Computed values

With WC, we obtain for CCa2Cl2N2 (space group C2/m) a hole mass (harmonic mean over directions) of 1.610 m_e.

With DFT-PBEsol, we obtain for KNaS2O5 (space group P21/m) (remark: doubtful) a hole mass (harmonic mean over directions) of 9.100 m_e.

Calculations on AlMgNiPt (space group F-43m) with EAM (force field) yield a volume of 16.2 Å³ per atom.

Calculations on Hf3TaO (space group Pm-3m) with DFT-PBEsol (remark: without LO-TO splitting) yield a highest zone-center phonon frequency of 500 cm⁻¹.

With DFT-PBEsol, we obtain for Sc2NiGa (space group P4/mmm) a volume of 16.7 Å³ per atom.

Calculations on Co4P4S3Se (space group R3) with DFT-r2SCAN yield a mean electron effective mass of 3.32 electron masses.

Calculations on AgMoTaW (space group Pm) with HSE12s yield a calculated band gap of 0.00 eV.

Measurements on Ca4Sb2O (I4/mmm) find a volume of 25.53 Å³/atom (diffraction). With DFT-PBEsol, we obtain for anti-Ruddlesden-Popper Ca4Sb2O (space group I4/mmm) a volume of 24.8 Å³ per atom.

With DFT-r2SCAN, we obtain for Al4CuSi (space group R-3m) a density of states within about 0.2 eV of the Fermi level of 0.275 states/eV per atom, a Drude plasma energy (mean over directions) of 6.359 eV, a Drude plasma energy (in the basal plane) of 7.136 eV, a Drude plasma energy (along c) of 4.411 eV, a resistivity times mean free path, ρλ (mean over directions) of 12.19 10⁻¹⁶ Ω m² and a resistivity times mean free path, ρλ (in the basal plane) of 10.04 10⁻¹⁶ Ω m².

With DFT-HSE06, we obtain for hexagonal hafnium diboride (ε = +3% along [11-20], all other strain components zero) (remark: without LO-TO splitting) a highest zone-center phonon frequency of 818 cm⁻¹.

With rSCAN, we obtain for LaLiS2 (space group R3m) a hole mass (harmonic mean over directions) of 0.865 m_e.

Calculations on MgZnCdBeSe4 (space group I-4) with TASK yield a mean electron effective mass of 0.23 electron masses.

With SevenNet-0 (machine-learned potential), we obtain for BBa2BrO3 (space group P321) a volume of 25.4 Å³ per atom.

Measurements on unstrained SrMoO4 (I41/a) find a static permittivity of 9.49 (ceramic, microwave frequency). Calculations on scheelite-type strontium molybdate(VI) (+3% (100) biaxial strain) with DFT-r2SCAN yield a static dielectric constant of 9.7.

With DFT-r2SCAN, we obtain for TiAu3 (space group Pm-3m) a calculated band gap of 0.00 eV.

With DFT-r2SCAN, we obtain for CuPdSc2 (space group Fm-3m) a bulk modulus of 107 GPa.

Calculations on As2GaIn3PSb (space group Cm) with DFT-PBEsol yield a volume of 27.5 Å³ per atom.

When PdSeO4 (C2/c) is measured, a = 8.171, b = 5.286, c = 8.115 Å (single crystal, single-crystal X-ray diffraction, on the paper's own axes). With DFT-PBEsol, we obtain for palladium(II) selenate (space group C2/c) (+3.6% strain applied along the [100] axis) (remark: doubtful) a lattice constant b of 6.097 Å.

With DFT-PBEsol, we obtain for AsGa3InN3 (space group Pm) a highest zone-centre vibration of the computed cell of 594.0 cm⁻¹ and an energy of mixing from InGa3As4 and InGa3N4 in the Pm structure of 152.6 meV/atom.

With EAM (force field), we obtain for Pt3Au2 (space group R-3m) a bulk modulus of 185 GPa.

With DFT (LDA), we obtain for NaCa2SbO (space group P4/mmm) a calculated smallest direct gap of 0.609 eV.

Calculations on Au3Ag2 (space group C2/m) (at 8 GPa) with rVV10 yield a density of states within about 0.2 eV of the Fermi level of 0.259 states/eV per atom.

With DFT-HSE06, we obtain for GeO (space group P213) a calculated smallest direct gap of 3.638 eV.

Calculations on In2S3Sb2Se3 (space group R3m) (+2% (0001) biaxial strain) with HSE06+D3(BJ) yield a volume of 24.0 Å³ per atom.